DFT results

Within r2SCAN, Al₄P₃As (R3m) is found to have a calculated smallest direct gap of 2.620 eV. The (001) face of rock-salt AgCl (Fm3̄m) (14.0 Å film) was studied in HSE06@PBE, where its calculated smallest direct gap equals 3.842 eV. In the lab, bulk AgCl (Fm-3m) shows a smallest direct gap of 5.1 eV (roughly, at an unstated temperature, from the absorption edge). InGa₂PAs₂ (Imm2) was studied in HSE06@PBE, where its calculated smallest direct gap equals 1.198 eV. Within PBEsol+D3, the (001) face of Li₄NF (I4₁/a) (4.9 Å film) is found to have a calculated smallest direct gap of 0.964 eV. InGaS₃ (R3c) was studied in HSE06@PBE, where its calculated smallest direct gap equals 1.437 eV. Experiment gives InGaS3 (P61) a band gap of 2.73 eV (imaging spectroscopic ellipsometry). Within HSE06, a (001) film of KI (about 10 Å thick, with Cs for the outermost K) is found to have a calculated smallest direct gap of 4.527 eV. Within HSE03, the (110) face of Pb₂SSe (P4/mmm) (8.9 Å film) is found to have a calculated smallest direct gap of 1.011 eV. In the lab, bulk PbS0.5Se0.5 (alloy, Fm-3m) shows a band gap of 0.33 eV (300 K). A sheet of 4H-SnS2 (P63mc) (2 layers) was studied in LDA (VWN), where its calculated smallest direct gap equals 1.495 eV. When bulk SnS2 (P-3m1) is measured, the smallest direct gap is 2.88 eV (optical measurement). InAlP₂ (P3m1) was studied in PBEsol, where its calculated smallest direct gap equals 1.554 eV. Experiment gives Al0.5In0.5P (alloy, F-43m) a smallest direct gap of 2.69 eV (film, 5 K). A nanosheet of Sb₄S₃Se₃ (Pmn2₁) (2 layers) was studied in PBE0@PBE, where its calculated smallest direct gap equals 2.378 eV. As measured, Sb4S3Se3 (alloy, Pnma) has a band gap of 1.33 eV (nanostructure, optical absorption). Within PBE, the (010) surface of Ga3PSb2 (Imm2) (19.0 Å film) is found to have a calculated smallest direct gap of 0.226 eV. The (100) face of TiSnO₄ (I4̄m2) (5.7 Å film) was studied in HSE03, where its calculated smallest direct gap equals 3.748 eV.